orthorhombic TiGeO4 [Cmmm, no. 65] was studied in HSEsol, where its calculated smallest direct gap equals 2.755 eV. Within optB88-vdW, the (11-20) surface of rhombohedral BeGeAs2 [R3m, no. 160] (9.7-Å-thick slab) is found to have a calculated smallest direct gap of 0.219 eV. Within HSE06@PBE, a freestanding sheet of monoclinic Hf4ZrSe10 [C2/m, no. 12] (1 layer thick) is found to have a calculated smallest direct gap of 1.487 eV. Within HSE06, a freestanding sheet of rhombohedral SnSb2Te4 [R-3m, no. 166] (2-layer) is found to have a calculated smallest direct gap of 0.587 eV. Within PBEsol, the (100) surface of stishovite (SiO2) [P42/mnm, no. 136] (4.2-Å-thick slab) is found to have a calculated smallest direct gap of 4.751 eV. Experimentally, bulk SiO2 (P42/mnm) has an optical gap of 8.75 eV (single crystal, 290 K, optical absorption threshold). Within r2SCAN, the (110) surface of cubic K2SiF6 [Fm-3m] (11.4 Å film) is found to have a calculated smallest direct gap of 7.954 eV. Experimentally, bulk K2SiF6 (Fm-3m) has an optical gap of 9.6 eV (powder, 7.3 K, exciton peak in synchrotron VUV luminescence excitation spectrum). Within HSE06@PBE, In2GaSe2S [Cm] is found to have a calculated smallest direct gap of 1.056 eV. Within HSE06@PBE, the (100) surface of rutile MgF2 [P42/mnm] (7.0 Å film) is found to have a calculated smallest direct gap of 8.664 eV. Measurements on bulk MgF2 (P42/mnm) find an optical gap of 11.8 eV (single crystal, approximate one-photon absorption edge). The (010) surface of KNa2Cl3 [Immm] (14.8 Å film) was studied in HSE06, where its calculated smallest direct gap equals 6.242 eV. The (100) surface of orthorhombic ScGaO3 [Pnma, no. 62] (8.1-Å-thick slab) was studied in PBE, where its calculated smallest direct gap equals 2.438 eV. Within PBE+D3, the (100) surface of orthorhombic Hg5STe4 [Imm2, no. 44] (4.5-Å-thick slab) is found to have a calculated smallest direct gap of 1.730 eV. Within HSE06@PBE, a freestanding sheet of trigonal Si3H [P-3m1, no. 164] (2-layer) is found to have a calculated smallest direct gap of 2.069 eV. Within HSE06@PBE, a (10-10)-cut slab of ZnTe (thickness ≈ 11 Å, O substituted for the outermost Te) is found to have a calculated smallest direct gap of 1.278 eV. A freestanding sheet of trigonal Ga2TeSe [P3m1, no. 156] (2-layer) was studied in PBE+D3(BJ), where its calculated smallest direct gap equals 1.000 eV. In the lab, GaTe0.5Se0.5 (alloy, monoclinic, C2/m) shows a band gap of 1.8 eV (nanostructure, photoluminescence). Within MS2, HP3-SiS2 is found to have a calculated smallest direct gap of 3.576 eV. Within PBE0@PBE, the (0001) surface of hexagonal GeO2 (5.7-Å-thick slab) is found to have a calculated smallest direct gap of 4.695 eV. Experimentally, bulk GeO2 (hexagonal, quartz type, P3121) has a band gap of 6.6 eV. The (10-10) surface of hexagonal Li3P [P63/mmc, no. 194] (3.6-Å-thick slab) was studied in PBE, where its calculated smallest direct gap equals 0.929 eV. Within HSE06, the (100) surface of orthorhombic In3PAs2 [Imm2, no. 44] (6.4-Å-thick slab) is found to have a calculated smallest direct gap of 1.528 eV. When bulk In3PAs2 (alloy, F-43m) is measured, the band gap is 0.7 eV (0 K, transmission edge and photoluminescence). Within PBE0@PBE, a freestanding sheet of monoclinic Ge2SSe [P21/m, no. 11] (2-layer) is found to have a calculated smallest direct gap of 2.412 eV. When bulk Ge2SSe (alloy, Pnma) is measured, the smallest direct gap is 1.38 eV (polarised absorption and photoreflectance). The (001) surface of monoclinic HfTiO4 [P2/c, no. 13] (7.6-Å-thick slab) was studied in HSE06, where its calculated smallest direct gap equals 3.800 eV. Within PBEsol, the (010) surface of orthorhombic LuSc2N3 [Immm, no. 71] (6.9-Å-thick slab) (remark: doubtful: the gap is so narrow that the bands may be crossed or inverted) is found to have a calculated smallest direct gap of 0.056 eV. Within r2SCAN+D3(BJ), monoclinic Sb4SSe3Te2 [Cm, no. 8] is found to have a calculated smallest direct gap of 0.611 eV. The (100) surface of tetragonal Si3CGe2 [I-4m2, no. 119] (3.6-Å-thick slab) was studied in rev-vdW-DF2 (remark: doubtful: the gap is so narrow that the bands may be crossed or inverted), where its calculated smallest direct gap equals 0.141 eV. The (110) surface of rock-salt MgS [Fm-3m, no. 225] (11.0-Å-thick slab) was studied in r2SCAN+D3(BJ), where its calculated smallest direct gap equals 2.340 eV. Within LAK, the (11-20) surface of rhombohedral In4AlP5 [R3m, no. 160] (8.2-Å-thick slab) is found to have a calculated smallest direct gap of 2.140 eV. Experiment gives Al0.2In0.8P (P63mc) a band gap of 1.8 eV (nanostructure, 300 K, broad cathodoluminescence peak assigned to the shell). Within PBE0@PBE, wurtzite GaP [P63mc] is found to have a calculated smallest direct gap of 2.695 eV. Experimentally, GaP (P63mc) has a band gap of 2.19 eV (nanostructure, film, 10 K, photoluminescence excitation). Within SCAN, the (11-20) surface of rhombohedral GaAl4P5 [R3m, no. 160] (5.8-Å-thick slab) is found to have a calculated smallest direct gap of 0.710 eV. Within HSE06@PBE, orthorhombic InGaN2 [Pmc21, no. 26] is found to have a calculated smallest direct gap of 1.555 eV. In the lab, In0.5Ga0.5N (alloy, wurtzite, P63mc) shows a band gap of 1.75 eV (film, 295 K, optical absorption). Within HSE06@PBE, NaO3Br [P213] is found to have a calculated smallest direct gap of 6.295 eV. The (110) surface of NaCl-type RbH (12.6-Å-thick slab) was studied in HSE06@PBE, where its calculated smallest direct gap equals 3.545 eV. Experiment gives bulk RbH (Fm-3m) a band gap of 4.91 eV (powder, optical transmission). Within HSE06@PBE, the (001) surface of KNaTe [Pnma] (4.6 Å film) is found to have a calculated smallest direct gap of 2.485 eV. Within HSE06@PBE, the (100) surface of tetragonal In3P2As [I-4m2, no. 119] (8.4-Å-thick slab) is found to have a calculated smallest direct gap of 1.723 eV.